DFT results

r2SCAN predicts that ordered Hf₀.₅Zr₀.₅N (R3m) has a ΔHf of -1.7 eV atom⁻¹.
PBE gives Fe3Ni3Si2 (Pmmm) (+2% biaxial strain in the (100) plane) a calculated bandgap of 0.0 eV.
PET-OMat-S (machine-learned potential) gives PbRuS₄ (Cmmm) (remark: without LO-TO splitting) a highest-frequency Γ mode without LO–TO splitting of 341 cm-1.
rev-vdW-DF2 predicts that ordered In₀.₅Ga₀.₅N (P4̄m2) (remark: doubtful: the gap is so narrow that the bands may be crossed or inverted) has a calculated lowest direct bandgap of 0.100 eV. As measured, In0.5Ga0.5N (alloy, wurtzite, P63mc) has a band gap of 1.75 eV (film, 295 K, optical absorption).
HSE06@PBE gives Sn₂Ge₂Se₃Te (Pm) (under +1.12% shear between [010] and [001]) (remark: doubtful: the k-points may have missed a band edge, or a crossing of bands) a calculated lowest direct bandgap of 1.122 eV.
HSE06 gives TiFe₂O₄ (Fd3̄m) a net spin moment of 1.1 μB per atom. Experimentally, TiFe2O4 (Fd-3m) has a saturation moment per atom of 0.0514 μB (spinel).
PBE predicts that Fe₂Li₂PAs (P4mm) (FM spin arrangement) has a near-Fermi-level density of states (DOS, window half-width ≈ 0.4 eV) of 0.548 states/eV per atom, a spin polarization ratio near the Fermi energy of -19.14 % and a largest local spin magnetic moment μ_spin of 0.211 Bohr magnetons.
r2SCAN predicts that Hf2Ti5IrSi8 (Pm) has a near-Fermi-level density of states (DOS, window half-width ≈ 0.4 eV) of 0.449 states/eV per atom.
PBE gives Ti₂SrBaO₆ (P4/mmm) (under +4.5% shear between [110] and [001]) an average nearest-neighbour interatomic distance of 2.144 angstrom, a minimum distance from O to its nearest neighbors of 1.990 angstrom and a longest O–neighbour distance in the first coordination sphere of 1.994 angstrom.
PBEsol gives CrMoSi₂ (P2₁) a minimum distance from Si to its nearest neighbors of 2.318 angstrom and a longest Si–neighbour distance in the first coordination sphere of 3.027 angstrom.
vdW-DF-C09 gives NbV₂RuO₈ (C2/m) a net spin moment of 0.0 μB per atom.
PBEsol gives LaYCu2Sb4 (P4mm) (+2.4% uniaxial strain along [100]) a volume per atom of 23 Å^3/atom.
r2SCAN predicts that alpha-quartz SiO2 (P3121) (remark: doubtful) has a direction-averaged hole mass mh (harmonic mean) of 3.485 m_e.
r2SCAN predicts that a two-dimensional structure of SbI₃ (under an in-plane biaxial strain of -0.8%) has a valence band maximum below the vacuum level of 6.3 eV.
PBE predicts that Y₅LaO₉ (Cm) ((001) biaxial strain, ε = +0.8%) has an average electron effective mass of 1.13 m_e.
r2SCAN gives ZrTa₂C₃ (Immm) (with the lattice vectors of Ta₂TiC₃) a near-Fermi-level density of states (DOS, window half-width ≈ 0.2 eV) of 0.256 states/eV per atom.
PBE gives ReMoW₂Te₈ (Pm) (+1.6% strain along [100], no Poisson relaxation) a near-Fermi-level density of states (DOS, window half-width ≈ 0.4 eV) of 0.368 states/eV per atom.
PBEsol gives Sr₃RbAsSe₂ (P4/mmm) (-3% biaxial (001) strain at constant perpendicular cell length) a near-Fermi-level density of states (DOS, window half-width ≈ 0.2 eV) of 0.242 states/eV per atom, a strain-induced change in total energy of 18.62 meV/atom and an avg. in-plane stress (+ = tension) of -2.802 GPa.
PBE predicts that YScO3 (P2/m) (-0.5% biaxial strain in the (001) plane) has a length of lattice vector a of 5.773 angstrom, a b of 3.569 angstrom, a lattice parameter c of 6.100 angstrom, a crystal density of 4.807 g/cc, an average nearest-neighbour interatomic distance of 2.151 angstrom and a minimum distance from O to its nearest neighbors of 2.029 angstrom. In the lab, unstrained YScO3 (perovskite, Pnma) shows a density of 4.931 g/cm³ (from unit-cell volume).
PBE+D3(BJ) predicts that Li₆S₂HI (C2) (+3% biaxial (001) strain at constant perpendicular cell length) has a calculated lowest direct bandgap of 3.727 eV.
PET-OMat-S (machine-learned potential) predicts that h-WO₃ (P6/mmm) (remark: doubtful) has a total energy with respect to the P1 structure of -47.02 meV/atom.
PBEsol gives ordered Ga₀.₂₅Al₀.₇₅N (Cm) ((001) biaxial strain, ε = -0.5%) an average electron effective mass of 0.28 m_e.
PBE predicts that ZrVC₂ (P4/mmm) (with the lattice vectors of HfZrC₂) has an elastic stiffness constant C12 of 30.99 GPa, an elastic stiffness constant C13 of 59.73 GPa, an elastic stiffness constant C33 of 234.9 GPa, an elastic stiffness constant C44 of 130.9 GPa, a largest local spin magnetic moment μ_spin of 0.280 Bohr magnetons and an isotropically averaged Drude plasma energy of 4.018 eV.
PET-OMat-S (machine-learned potential) predicts that B₂AsSb (R3m) has a ΔHf of 0.3 eV atom⁻¹.
r2SCAN gives SnZrPb₂O₆ (Pmm2) a volume per atom of 14 Å^3/atom.
r2SCAN gives AgRbI₂ (P3̄m1) (under 3 GPa) (remark: without LO-TO splitting) a highest-frequency Γ mode without LO–TO splitting of 121 cm-1.
SevenNet-l3i5 (machine-learned potential) predicts that Cu₃Co₃OsNb (P4̄m2) has an elastic stiffness constant C44 of 50.33 GPa.
PW91 predicts that cubic GaP ((110) biaxial strain, ε = -2%) (remark: without LO-TO splitting) has a highest-frequency Γ mode without LO–TO splitting of 371 cm-1. In the lab, unstrained GaP (zinc blende, F-43m) shows a highest zone-centre phonon of 367 cm⁻¹ (Raman spectroscopy).
LDA gives TiMn₂AuO₄ (Pmmm) a volume per atom of 11 Å^3/atom.
r2SCAN predicts that MgLa₃ (Pm3̄m) (remark: doubtful) has a near-Fermi-level density of states (DOS, window half-width ≈ 0.2 eV) of 1.115 states/eV per atom and a mean carrier speed at the Fermi energy of 3.659 10⁵ m/s.
PBEsol gives NiCoB (Ima2) a near-Fermi-level density of states (DOS, window half-width ≈ 0.2 eV) of 1.107 states/eV per atom, a spin polarization ratio near the Fermi energy of -46.50 % and a largest local spin magnetic moment μ_spin of 0.673 Bohr magnetons.
rVV10 predicts that NiPS₃ (C2/m) has a minimum distance from Ni to its nearest neighbors of 2.465 angstrom and a longest Ni–neighbour distance in the first coordination sphere of 2.467 angstrom.